Calculated properties

compound & symmetry & case & functional & remark & result & measured \\
\hline
Co$_{3}$Mn$_{2}$S$_{2}$ & No. 166 & -3% (0001) biaxial strain & DFT-PBEsol & - & lattice constant a 4.873 Å; c-axis lattice parameter 12.22 Å; volumetric mass density 6.952 g/cm3; ⟨d$_{NN}$⟩ 2.216 Å; min. Mn–1NN distance 2.437 Å; d$_{max}$ from Mn to its first coordination shell 2.487 Å & - \\
WMo$_{3}$Se$_{8}$ & No. 187 & uniaxially strained by +1% along [1$\bar{1}$00], zero transverse strain & DFT (LDA) & - & calculated smallest direct gap 1.319 eV & - \\
GaAl2B3As6 & P3m1 & - & DFT-PBEsol & without LO-TO splitting & top zone-centre optical mode 638 cm⁻¹ & - \\
CdHgTe$_{2}$ & No. 160 & - & revPBE+D3 & - & formation energy per atom -0.2 eV/atom & - \\
Si$_{2}$CGe & No. 160 & +0.8% (0001) biaxial strain & DFT-PBE & - & cell volume per atom 16 Å³/atom & - \\
B1 PbTe & - & - & RPBE & - & formation energy per atom -0.4 eV/atom & formation enthalpy -70.7 kJ/mol (298 K) \\
GaP & P63mc & on the lattice of InP & DFT-PBE & doubtful & single-crystal elastic constant C44 29.78 GPa; ν$_{H}$ -0.045; polycrystalline longitudinal sound velocity 4.422 km s⁻¹; transverse acoustic velocity v$_{T}$ in polycrystalline form 3.194 km s⁻¹; θ$_{D}$ from the mean sound velocity 344.9 K & unstrained GaP (F-43m): Poisson's ratio 0.305 (298 K), longitudinal speed of sound 6.33 km/s, transverse speed of sound 3.75 km/s, Debye temperature 446 K (300 K) \\
ScBi$_{2}$GaO$_{6}$ & No. 146 & - & SevenNet-l3i5 (machine-learned potential) & - & lowest Γ-point phonon frequency excluding acoustic modes (imaginary reported as negative) 78.88 cm⁻¹ & - \\
BiSbSeTe2 & - & sheet, +1% biaxial strain in its plane & WC & - & CBM depth below vacuum 3.9 eV & - \\
cubic CdSe & No. 216 & - & DFT-PBEsol & - & ν$_{H}$ 0.365; polycrystalline longitudinal sound velocity 3.588 km s⁻¹; transverse acoustic velocity v$_{T}$ in polycrystalline form 1.654 km s⁻¹; θ$_{D}$ from the mean sound velocity 182.0 K & CdSe (P63mc): Poisson's ratio 0.37, longitudinal speed of sound 3.57 km/s (single crystal, low temperature, resonant Brillouin scattering), transverse speed of sound 1.59 km/s, Debye temperature 181 K \\
Cd$_{2}$TeS & No. 115 & - & DFT-PBE & without LO-TO splitting & top zone-centre optical mode 218 cm⁻¹ & - \\
cubic perovskite BaZrO$_{3}$ & - & initial structure: R3m & MACE-MPA-0 (machine-learned potential) & - & cell volume per atom 15 Å³/atom & volume 14.73 Å³/atom (diffraction) \\